We ran HSE06 on orthorhombic As1 Cd1 P1 Si1 [I212121, No. 24] and found that its volume is 22 Å³/atom. When rhombohedral Al8 Pt6 Si1 [R-3, No. 148] is calculated with HSE06, the volume is 16 Å³/atom. We ran r2SCAN+SOC on Ta4Cu3 [P6/mmm] and found that its volume is 15 Å³/atom. When In2SnGeO7 [Cm] is calculated with PBEsol, the volume is 14 Å³/atom. When Ti2WCo3Al3 [Amm2] is calculated with r2SCAN, the volume is 14 Å³/atom. We ran r2SCAN on tetragonal Ru1 Ta8 [I4/mmm, No. 139] and found that its volume is 17 Å³/atom. We ran MACE-MPA-0 (machine-learned potential) on pucherite (bismuth orthovanadate) and found that its volume is 14 Å³/atom. Experimentally, it has a volume of 13.46 Å³/atom (diffraction). When monoclinic Al1 La1 Nb2 O8 [P2, No. 3] is calculated with r2SCAN, the volume is 12 Å³/atom. When tetragonal Ir2 V1 Zn1 [P4/mmm, No. 123] is calculated with r2SCAN+SOC, the volume is 14 Å³/atom. We ran PBEsol on tetragonal Hf1 S1 Si1 [P4/nmm, No. 129] and found that its volume is 16 Å³/atom. Experiment gives it a volume of 16.52 Å³/atom (diffraction). When orthorhombic Ni1 Si2 Zr1 [Cmcm, No. 63] is calculated with PBEsol, the volume is 14 Å³/atom. We ran BEEF-vdW on Li4MgZnCd2As4 [I-42m] and found that its volume is 20 Å³/atom.